Simulation summary

W3SiC4 (P-43m, No. 215) was studied in r2SCAN (remark: doubtful: it includes the strain energy of another functional's geometry), where its E_form equals 0.45 eV/atom.
AgCo (P-6m2) was studied in PBEsol, where its E_form equals 0.46 eV/atom.
NaVPO5 (C2/c) (spins ferromagnetic) was studied in AM05, where its E_form equals -2.38 eV/atom.
the gold bismuth selenide AuBiSe2 (P3m1, No. 156) was studied in r2SCAN (remark: doubtful: it includes the strain energy of another functional's geometry), where its E_form equals -0.01 eV/atom.
Within PET-OMAD-S (machine-learned potential), ordered Ta0.5Nb0.5C (P-3m1, No. 164) is found to have an E_form of -0.35 eV/atom.
Within r2SCAN, the iridium tungsten oxide IrWO5 (Amm2, No. 38) (remark: doubtful: it includes the strain energy of another functional's geometry) is found to have an E_form of -1.48 eV/atom.
Within LDA, Hf3SnO8 (Amm2) (remark: doubtful: it includes the strain energy of another functional's geometry) is found to have an E_form of -3.47 eV/atom.
ordered CdS0.25Se0.25Te0.5 (P3m1, No. 156) was studied in PBEsol, where its E_form equals -0.46 eV/atom.
Within WC, Li4Ti2PbSiO10 (P-4m2, No. 115) (remark: doubtful: it includes the strain energy of another functional's geometry) is found to have an E_form of -2.33 eV/atom.
Within PBE, Ge2ZrTiO6 (P4/mmm) (remark: doubtful: it includes the strain energy of another functional's geometry) is found to have an E_form of -1.99 eV/atom.
Ti4AlN3 (P63/mmc) was studied in LDA, where its E_form equals -2.02 eV/atom.
In experiments on ZrC (Fm-3m), the formation enthalpy is -44.4 kcal/mol (298 K). rock-salt zirconium carbide was studied in PBE, where its E_form equals -0.93 eV/atom.
Within LDA, a freestanding sheet of ordered GeSe0.5S0.5 is found to have an E_form of -0.19 eV/atom.
In the lab, NbO2 (I41/a) shows a formation enthalpy of -796 kJ/mol (298 K, thermochemical tables). Within MACE-MPA-0 (machine-learned potential), NbO2 (niobium dioxide) (C2/m, No. 12) is found to have an E_form of -2.58 eV/atom.
Experimentally, LaCu5 (P6/mmm) has a formation enthalpy of -0.131 eV/atom (298 K). Within LAK, CaCu5-type LaCu5 (P6/mmm) (remark: doubtful: it includes the strain energy of another functional's geometry) is found to have an E_form of -0.10 eV/atom.
NiAuIn2 intermetallic (C2/m, No. 12) was studied in PET-OMat-S (machine-learned potential), where its E_form equals -0.15 eV/atom.
Experimentally, KTaO3 (Pm-3m) has a formation enthalpy of -1408 kJ/mol (perovskite, powder, calorimetry). Within PBE, KTaO3 (potassium tantalate) (Pm-3m, No. 221) (remark: doubtful: it includes the strain energy of another functional's geometry) is found to have an E_form of -2.66 eV/atom.
Within r2SCAN, LaIr5 intermetallic (P6/mmm, No. 191) is found to have an E_form of -0.33 eV/atom.
the lead cadmium selenide PbCd3Se4 (Cm, No. 8) was studied in LDA, where its E_form equals -0.45 eV/atom.
Within MACE-MPA-0 (machine-learned potential), WReP4 (Cm) is found to have an E_form of -0.34 eV/atom.
Pt5S7Se3 (P3m1) (P3m1 order with 20% unlike pairs) was studied in rev-vdW-DF2, where its E_form equals -0.44 eV/atom.
Within PBEsol, Ca6CoPdTi2O12 (R32, No. 155) (remark: doubtful: a missing or small moment may come from starting with too little spin, or none) is found to have an E_form of -2.61 eV/atom.
WCrCN (I-4m2, No. 119) was studied in LAK (remark: doubtful: it includes the strain energy of another functional's geometry), where its E_form equals -0.02 eV/atom.
the palladium zinc selenide Pd5ZnSe (P4/mmm, No. 123) was studied in PBE (remark: doubtful: it includes the strain energy of another functional's geometry), where its E_form equals -0.29 eV/atom.
Within LDA, the lanthanum yttrium aluminum oxide LaYAl2O6 (P-3m1, No. 164) (remark: doubtful: it includes the strain energy of another functional's geometry) is found to have an E_form of -3.47 eV/atom.
Within PET-OMat-S (machine-learned potential), the gallium niobium sulfide GaNbS4 (P-6m2, No. 187) (remark: doubtful: it includes the strain energy of another functional's geometry) is found to have an E_form of -0.47 eV/atom.
Mo4PtNi3 (P4/mmm) was studied in PBE (remark: doubtful: it includes the strain energy of another functional's geometry), where its E_form equals -0.06 eV/atom.
When Al2Cu (I4/mcm) is measured, the formation enthalpy is -9.75 kcal/mol (298 K). fluorite-type Al2Cu was studied in PBE, where its E_form equals -0.18 eV/atom.
Within r2SCAN, NaAgClBr (R3m) is found to have an E_form of -1.28 eV/atom.
Within PBE, SnSiC2 (P3m1) (remark: doubtful: it includes the strain energy of another functional's geometry) is found to have an E_form of 0.42 eV/atom.
Measurements on ZnSe (F-43m) find a formation enthalpy of -163 kJ/mol (298 K). Within rSCAN, ZnSe (P63/mmc) (remark: doubtful: it includes the strain energy of another functional's geometry) is found to have an E_form of -0.49 eV/atom.
In experiments on RbO4Cl (Pnma), the formation enthalpy is -435 kJ/mol, or -0.751 eV/atom (298 K). RbO4Cl (Cmcm, No. 63) was studied in PBE (remark: doubtful: it includes the strain energy of another functional's geometry), where its E_form equals -0.60 eV/atom.